Formula; Symmetry; Method; E_form [eV/atom]; experimental value
Al₂MnO₄ spinel; Fd-3m; r2SCAN+U; -3.0; formation enthalpy = -2100 kJ/mol (298 K, thermochemical tables)